Within HSE06 hybrid DFT, Sr4OS3 [Pmn21] is found to have a theoretical energy gap of 3.53 eV. Within HSE06 hybrid DFT, Ga4SiO8 [C2/m] is found to have a theoretical energy gap of 4.60 eV. AlB2-type manganese diboride [P6/mmm] was studied in r2SCAN meta-GGA, where its theoretical energy gap equals 0.00 eV. When it is measured, the band gap is 0 eV (a metal, no gap). β-quartz germanium dioxide [P6222] was studied in G0W0 with spin-orbit coupling, where its theoretical energy gap equals 6.81 eV. When GeO2 (rutile, P42/mnm) is measured, the band gap is 4.68 eV. B2AsP [I-42d] was studied in G0W0 with spin-orbit coupling, where its theoretical energy gap equals 2.00 eV. Hf5O2 [C2/c] was studied in r2SCAN meta-GGA, where its theoretical energy gap equals 0.00 eV. Pb6SrBa [P3m1] was studied in r2SCAN meta-GGA, where its theoretical energy gap equals 0.00 eV. Mg2PN3 [Cmc21] was studied in HSE06 hybrid DFT, where its theoretical energy gap equals 5.06 eV. In the lab, it shows an optical gap of 5.0 eV (at an unstated temperature, by diffuse reflectance spectroscopy). aluminum tantalate [C2/m] was studied in r2SCAN meta-GGA, where its theoretical energy gap equals 4.67 eV. ScCuBaS3 [Cmcm] was studied in r2SCAN meta-GGA, where its theoretical energy gap equals 1.06 eV. As measured, it has a band gap of 2.06 eV (powder, diffuse reflection spectroscopy). Within HSE06 hybrid DFT, Zr4MgO9 [C2/m] is found to have a theoretical energy gap of 5.31 eV. TiS3 [P21/m] was studied in r2SCAN+rVV10, where its theoretical energy gap equals 0.48 eV. Experiment gives it a band gap of 1.3 eV. Li2SiS3 [Cmc21] was studied in HSE06 hybrid DFT, where its theoretical energy gap equals 4.13 eV. Ca3Hg2 [P4/mbm] was studied in r2SCAN meta-GGA, where its theoretical energy gap equals 0.00 eV. Within HSE06 hybrid DFT, InAlSe3 [P61] is found to have a theoretical energy gap of 2.63 eV. BaGe2 [Pnma] was studied in HSE06 hybrid DFT, where its theoretical energy gap equals 0.93 eV. When it is measured, the band gap is 1.0 eV (orthorhombic). Within HSE06 hybrid DFT, La2C3N6 [C2/c] is found to have a theoretical energy gap of 3.94 eV. Within r2SCAN meta-GGA, hcp yttrium [P63/mmc] is found to have a theoretical energy gap of 0.00 eV. Measurements on it find a band gap of 0 eV (α, a metal, no gap). Within r2SCAN meta-GGA, Hf6N [P-31m] is found to have a theoretical energy gap of 0.00 eV. Within GW (G₀W₀@r2SCAN), calcium peroxide [I4/mmm] is found to have a theoretical energy gap of 6.42 eV. CaMoN3 [C2/m] was studied in HSE06 hybrid DFT, where its theoretical energy gap equals 1.75 eV. wurtzite-derived Zn2PN3 was studied in HSE06 hybrid DFT, where its theoretical energy gap equals 4.23 eV. When it is measured, the band gap is 4.2 eV (powder, N K-edge X-ray emission and absorption spectroscopy). chalcopyrite BeGeAs2 was studied in HSE06 hybrid DFT, where its theoretical energy gap equals 1.30 eV. Within evGW0, barium zirconium borate [R-3c] is found to have a theoretical energy gap of 7.53 eV. Within r2SCAN meta-GGA, AlSiCN [P3m1] is found to have a theoretical energy gap of 3.88 eV. ZnLa2O4 [Pnma] was studied in DD-RSH-CAM with spin-orbit coupling, where its theoretical energy gap equals 5.71 eV. Within DD-RSH-CAM with spin-orbit coupling, orthorhombic perovskite yttrium scandate is found to have a theoretical energy gap of 7.73 eV. In experiments on YScO3 (amorphous), the band gap is 6.0 eV (film). Ti3O [P312] was studied in r2SCAN meta-GGA, where its theoretical energy gap equals 0.00 eV. BaSiS3 [P21/c] was studied in r2SCAN+rVV10, where its theoretical energy gap equals 3.24 eV. Ni2Mn [Cmmm] was studied in r2SCAN meta-GGA, where its theoretical energy gap equals 0.00 eV. Within r2SCAN meta-GGA, cubic barium titanate [Pm-3m] is found to have a theoretical energy gap of 2.16 eV. In the lab, it shows a band gap of 3.41 eV (thermal gap from high-temperature equilibrium conductivity (above 600 C), conductivity minimum vs PO2). Ge3Te2Se [P3m1] was studied in HSE06 hybrid DFT, where its theoretical energy gap equals 0.74 eV.